Calculated properties

When Hf2ZrO6 (#164) is calculated with GGA-PBEsol, the lattice parameter a is 3.561 Å, the unit-cell parameter c is 8.723 Å, the calculated density is 9.435 g/cm³ and the mean NN distance is 2.172 Å.

We ran AM05 on CaZn2Ge2 (P4/nmm) and found that its volume is 18.9 Å³/atom. Measurements on CaZn2Ge2 (I4/mmm) find a volume of 19.23 Å³/atom (diffraction).

We ran GGA-PBEsol on TiNi (titanium nickelide) (#187) (at 7.5 GPa) and found that its DOS near EF (about ±0.2 eV) is 1.276 states/eV per atom and its avg. Fermi velocity vF is 2.420 10⁵ m/s.

When 2H-Si0.5Ge0.5 is calculated with GW (G0W0@PBE), the calculated bandgap energy is 0.92 eV. When Si0.5Ge0.5 (alloy, amorphous) is measured, the optical gap is 1.45 eV (film, hydrogenated a-Si,Ge:H, about 50 at.% Ge, glow discharge, Tauc plot).

We ran PET-OMat-S (machine-learned potential) on Sr2RuSnO6 (#123) (at 4 GPa) (remark: not the ground state) and found that its volume is 12.9 Å³/atom.

We ran SevenNet-l3i5 (machine-learned potential) on La6ZnSiC2 (P4/mmm) and found that its bulk modulus B0 is 61 GPa.

When GeZr2O6 (#21) is calculated with rigid-ion Morse (force field), the lowest optical-branch frequency at the BZ center (negative for an imaginary mode) is 20.79 cm⁻¹.

When an ultrathin sheet of GeI2 (germanium(II) iodide) is calculated with r²SCAN, the calculated bandgap energy is 2.40 eV.

We ran PBE+D3(BJ) on Sb2S3 (R-3m) (-0.75% biaxial strain in the (0001) plane) and found that its ε⊥ (normal to the (0001) plane) is 0.735 %.

When PbSi3C2Ge2 (P3m1) is calculated with rev-vdW-DF2, the DOS near EF (about ±0.2 eV) is 0.169 states/eV per atom.

When Cd4ZnSe5 (Imm2) is calculated with PET-MAD-S 1.6 (machine-learned potential), the lowest optical-branch frequency at the BZ center (negative for an imaginary mode) is 35.66 cm⁻¹.

We ran LDA on YAuAs2 (P4/nmm) (on the lattice of YCuAs2) and found that its DOS near EF (about ±0.2 eV) is 0.289 states/eV per atom.